Simulation summary

Crystal & Symmetry & experiment & Method & ΔE$_f$ [eV per atom] \\
\hline
M'-type yttrium tantalate & - & formation enthalpy = -2067 kJ/mol (M' monoclinic, powder, 298 K, oxide melt solution calorimetry with literature oxide enthalpies) & GGA-PBEsol & -3.34 \\
bismuth zinc oxyborate & Pba2 & - & B3LYP & -1.91 \\